Q: What does TM give for LaFeNiSi2 (I-4m2)?
A: The volume is 15.8 Å³ per atom.

Q: What does PET-MAD-S 1.6 (machine-learned potential) give for rock-salt TiC (Fm-3m)?
A: The volume is 10.3 Å³ per atom.
In experiments on TiC (Fm-3m), the volume is 10.13 Å³/atom (diffraction).

Q: What does LDA give for SrBeSbH (P3m1) (under uniaxial strain of +1.5% in the [0001] direction)?
A: The volume is 17.9 Å³ per atom.

Task: estimate the GFN1-xTB (tight binding) result for SnSi7 (Cm) (-1.6% biaxial strain in the (001) plane).
Answer: volume 22.5 Å³ per atom

Task: estimate the r²SCAN result for TaCrSiC3 (P3m1).
Answer: volume 12.0 Å³ per atom

Q: What does HSE give for La6Cu2SiGeSe14 (P3) (under uniaxial strain of -1.2% in the [1-100] direction)?
A: The volume is 25.5 Å³ per atom.

Q: What does r²SCAN give for Cs4Cu3Ag (Pmm2)?
A: The volume is 39.9 Å³ per atom.

Task: estimate the r²SCAN result for wurtzite InN (P63mc) (-3% (10-10) biaxial strain).
Answer: volume 15.1 Å³ per atom
Experiment gives unstrained InN (P63mc) a volume of 15.39 Å³/atom (diffraction).